{"formula": "Ba1 Pt2 Sn2", "sg": "P2_1/m", "xc": "the RPA on formation and cohesion (on r²SCAN's orbitals)", "remark": "from white Sn", "E_f (RPA) [eV per atom]": -0.88}
{"formula": "Al2Si2O7", "sg": "C2/c", "xc": "r²SCAN", "clamped-ion dielectric permittivity ε(∞)": 2.72}
{"formula": "Al1 Cd1 Sb1 Te1", "sg": "R3m", "xc": "HSE", "calculated direct gap Eg^dir [eV]": 1.70, "ρ_calc [g/cm^3]": 5.05, "energy relative to competing phases [meV/atom]": 21}
{"formula": "layered LiCoO2", "sg": "R-3m", "case": "non-spin-polarized", "xc": "r²SCAN", "elastic shear modulus [GPa]": 103, "Young's modulus [GPa]": 255, "experiment": "LiCoO2 (R-3m): shear modulus = 80 GPa (pulse-echo ultrasound), Young's modulus = 198 GPa (pulse-echo ultrasound)"}